formula, symmetry, system, functional, remark, result, observed
ordered In0.25Ga0.75Sb, "Pm, no. 6", "neutral Sb vacancy (V_Sb) (site 1 of 4), 32-site supercell", HSE06 hybrid DFT, "doubtful: the moment doesn't fit the electron count, so bands are partly filled on this k-mesh", theoretical widest gap in the density of states around EF 0.446 eV; theoretical highest occupied to lowest unoccupied eigenvalue gap 0.000 eV; net spin magnetic moment per cell 0.750 μ_B; highest spin magnetic moment among all atomic sites 0.153 μ_B, "undoped In0.25Ga0.75Sb (alloy, F-43m): band gap = 0.5 eV (polycrystal, 300 K, electrical and optical)"
AgScNa2Cl6, "R3, no. 146", -, HSE06 hybrid DFT, -, theoretical widest gap in the density of states around EF 4.635 eV; theoretical highest occupied to lowest unoccupied eigenvalue gap 4.635 eV, -
Zn6CdMgS8, "P-42m, no. 111", "neutral Zn vacancy (V_Zn) (site 2 of 3), 32-site supercell", r2SCANh, "doubtful: the moment doesn't fit the electron count, so bands are partly filled on this k-mesh", theoretical widest gap in the density of states around EF 2.430 eV; theoretical highest occupied to lowest unoccupied eigenvalue gap 0.000 eV; net spin magnetic moment per cell 1.75 μ_B; highest spin magnetic moment among all atomic sites 0.266 μ_B, -
half-Heusler RhTiSb, -, -, vdW-DF-cx, -, theoretical widest gap in the density of states around EF 0.763 eV; theoretical highest occupied to lowest unoccupied eigenvalue gap 0.763 eV, -
CsBC4N4, "I41/a, no. 88", "neutral Cs vacancy (V_Cs), 40-site supercell", DFT (PBEsol), -, theoretical widest gap in the density of states around EF 6.002 eV; theoretical highest occupied to lowest unoccupied eigenvalue gap 0.000 eV, -
Zn2PBr, "P-4m2, no. 115", -, DFT (PBEsol), -, theoretical widest gap in the density of states around EF 1.571 eV; theoretical highest occupied to lowest unoccupied eigenvalue gap 1.571 eV, -
Sn2Pb3S4Se, "Imm2, no. 44", -, HISS, -, theoretical widest gap in the density of states around EF 0.383 eV; theoretical highest occupied to lowest unoccupied eigenvalue gap 0.383 eV, -
VMgI4, "R-3m, no. 166", -, DSH, -, theoretical widest gap in the density of states around EF 4.985 eV; theoretical highest occupied to lowest unoccupied eigenvalue gap 4.985 eV; highest spin magnetic moment among all atomic sites 2.860 μ_B, -
AlBAs2, P-4m2, "Sn substituting for B, 1 in 8", r2SCAN meta-GGA, -, theoretical widest gap in the density of states around EF 0.775 eV; theoretical highest occupied to lowest unoccupied eigenvalue gap 0.000 eV, -
NbLaNaKO5, "P4/nmm, no. 129", "Sn substituting for Nb (Sn_Nb), 1-in-4 replacement", r2SCAN meta-GGA, -, theoretical widest gap in the density of states around EF 4.057 eV; theoretical highest occupied to lowest unoccupied eigenvalue gap 0.000 eV, -
Cd4PbS3Se2, "C2/m, no. 12", -, HSE06 hybrid DFT, -, theoretical widest gap in the density of states around EF 1.029 eV; theoretical highest occupied to lowest unoccupied eigenvalue gap 1.029 eV, -
Mg2Si2P3As, C2, "Te substituting for P (site 2 of 2), 1 in 12", HSE06 hybrid DFT, -, theoretical widest gap in the density of states around EF 1.727 eV; theoretical highest occupied to lowest unoccupied eigenvalue gap 0.000 eV, -
ordered In0.5Ga0.5As, "I-42d, no. 122", -, r2SCAN+SOC, -, theoretical widest gap in the density of states around EF 0.355 eV; theoretical highest occupied to lowest unoccupied eigenvalue gap 0.355 eV, "In0.5Ga0.5As (alloy, F-43m): band gap = 0.81 eV"
K2SCl6, "Fm-3m, no. 225", "neutral Cl vacancy (V_Cl), 36-site supercell", DFT-LDA, doubtful, theoretical widest gap in the density of states around EF 0.649 eV, -
double perovskite OsYBa2O6, -, "Zr substituting for Y (Zr_Y), 1-in-4 replacement", HSE06 hybrid DFT, not the ground state; doubtful, theoretical widest gap in the density of states around EF 0.335 eV; net spin magnetic moment per cell 1 μ_B, -
Ta2Cr2O11, R-3m, "H substituting for O (site 3 of 3), 1 in 22", HSE06 hybrid DFT, doubtful, theoretical widest gap in the density of states around EF 1.997 eV, -
CdZn3O4, Pmn21, -, DD-r2SCANH, -, theoretical widest gap in the density of states around EF 2.500 eV; theoretical highest occupied to lowest unoccupied eigenvalue gap 2.500 eV, "CdZn3O4 (alloy, P63mc): band gap = 2.46 eV (film, near-band-edge luminescence)"
ordered Sc0.5Al0.5N, "Pm, no. 6", -, B3PW91, -, theoretical widest gap in the density of states around EF 2.211 eV; theoretical highest occupied to lowest unoccupied eigenvalue gap 2.211 eV, -
AlGa3P2Sb2, "Pmm2, no. 25", -, r2SCAN+D3(BJ), -, theoretical widest gap in the density of states around EF 0.603 eV; theoretical highest occupied to lowest unoccupied eigenvalue gap 0.603 eV, -
CdHgS2, R-3m, "In substituting for Hg, 1 in 7", DFT (PBEsol), -, theoretical widest gap in the density of states around EF 0.226 eV; theoretical highest occupied to lowest unoccupied eigenvalue gap 0.000 eV, -
RuMn2C6N6, "P-31m, no. 162", -, DFT (PBEsol), -, theoretical widest gap in the density of states around EF 1.839 eV; theoretical highest occupied to lowest unoccupied eigenvalue gap 1.839 eV, -
ordered CdS0.5Se0.5, "Pm, no. 6", -, HSE06 hybrid DFT, -, theoretical widest gap in the density of states around EF 1.664 eV; theoretical highest occupied to lowest unoccupied eigenvalue gap 1.664 eV, -
GdRbO2, "R-3m, no. 166", "N substituting for O (N_O), 1-in-14 replacement", HSE06 hybrid DFT, doubtful, theoretical widest gap in the density of states around EF 2.252 eV, -
monazite lanthanum chromate(V), -, -, HSE12, doubtful, theoretical widest gap in the density of states around EF 3.005 eV, -